Calculations on LiZrIrGe (space group F-43m) with PET-MAD-S 1.6 (machine-learned potential) yield an average volume per atom of 15.5 A^3/atom.

Calculations on Mo3SSe4Te (space group Cm) with rVV10 yield a bulk elastic modulus of 47 GPa.

Calculations on Z phase (TaCrN) (biaxially strained by -1.5% in the (001) plane) with AM05 yield an average volume per atom of 10.6 A^3/atom.

Calculations on Heusler FeCo2In (space group Fm-3m) with PBEsol yield an average volume per atom of 12.7 A^3/atom. As measured, it has a volume of 11.67 Å³/atom (diffraction).

With PET-MAD-S 1.6+D3(BJ) (machine-learned potential), we obtain for ZnHg7SSe7 (space group P3m1) (remark: without LO-TO splitting) a highest optical phonon frequency at Γ of 256 cm-1.

With PBEsol, we obtain for ScAlN2 (space group P2/m) (remark: without LO-TO splitting) a highest optical phonon frequency at Γ of 751 cm-1.

With r²SCAN, we obtain for TlIrTe2 (space group P-3m1) a N(E) within ~0.2 eV of E_F of 0.208 states/eV per atom and an average band velocity magnitude at E_F of 4.046 10⁵ m/s.

Calculations on CaY3Pt4Zn2 (space group C2) with PBEsol (remark: without LO-TO splitting) yield a highest optical phonon frequency at Γ of 232 cm-1.